Ta3W2Nb (Cmm2, no. 35)
functional: DFT-HSE06
average volume per atom: 17.2 Å³/atom

LaY3TeSe3At4 (Cm, no. 8)
functional: HSE06+D3(BJ)
remark: doubtful
effective mass of electrons: 0.88 m_0

SrCa3Cu (Pm-3m)
functional: DFT-PBEsol
average volume per atom: 36.8 Å³/atom

MgTe (F-43m, no. 216)
functional: DFT (LDA)
frequency of the highest optical mode at Γ in the computed cell: 286.6 1/cm

MgNa2SnTe4 (I-4, no. 82)
functional: DFT-r2SCAN
remark: doubtful: it relaxed to a cell whose proportions differ from the given one's by over 8%
effective mass of electrons: 0.79 m_0

wurtzite BP
functional: DFT-PBEsol
bulk modulus B_0: 170 GPa
observed: BP (F-43m): bulk modulus 172 GPa

In3Ga2B2Bi7 (R3m, no. 160)
functional: DFT-PBEsol
density of states N(E) averaged over approximately E_F ± 0.4 eV: 0.229 states/eV per atom

In3GaAs3Sb (Pmm2)
functional: DFT (LDA)
average volume per atom: 27.6 Å³/atom

Sr2SbSnAs (P21/m, no. 11)
functional: DFT-PBEsol
average volume per atom: 33.3 Å³/atom

Sr4RuN4 (C2/c, no. 15)
functional: DFT-HSE06
enthalpy of formation: -0.39 eV/atom

SnS (Pnma, no. 62), -1.2% strain applied along the [001] axis
functional: PBEsol on HSE06 bands+SOC
remark: doubtful: it relaxed to a cell whose proportions differ from the given one's by over 8%
mean mobility of electrons over crystal directions at 300 K: 222.0 cm2/V·s
longitudinal electron mobility (parallel to stress, 300 K): 229.9 cm2/V·s
mean transverse electron mobility (⊥ to the loading axis, 300 K): 218.1 cm2/V·s
orientation-averaged mobility of holes at 300 K: 44.94 cm2/V·s
hole mobility parallel to the applied stress at 300 K: 62.30 cm2/V·s
average hole mobility perpendicular to the stress at 300 K: 36.25 cm2/V·s
observed: SnS (Pnma): electron mobility 8.3 cm²/(V s) (polycrystal, n-type, grain-boundary scattering present), hole mobility 90 cm²/(V s) (single crystal, 1e+18 carriers per cm³, 300 K, p-type)

Ta2Se (P4/nmm, no. 129)
functional: r2SCAN+D3(BJ)
lowest zone-center optical phonon frequency (negative if imaginary): 43.93 1/cm

BN (Fmm2), +5.4% shear strain between [001] and [010]
functional: rVV10
remark: without LO-TO splitting
top zone-centre optical mode: 1322 1/cm
observed: unstrained BN (hexagonal, AA' stacking, P63/mmc): highest zone-centre phonon 1367 cm⁻¹ (infrared spectroscopy)

Sr2PdPtAs2 (Pc, no. 7)
functional: MACE-MPA-0 (machine-learned potential)
G_VRH: 27.96 GPa
VRH Young's modulus: 73.26 GPa
frequency of the highest optical mode at Γ in the computed cell: 186.3 1/cm
ΔH_mix relative to SrPtAs (I41md) and SrPdAs (I41md): -5.170 meV per atom
Poisson's ratio (Voigt–Reuss–Hill average): 0.310
longitudinal wave velocity of the polycrystalline aggregate: 3.744 km s⁻¹

HgPb2Sn2Te5 (Imm2)
functional: DFT-PBEsol
average volume per atom: 31.1 Å³/atom

Sr3MgN (Pm-3m, no. 221)
functional: DFT-HSE06
bulk modulus B_0: 34 GPa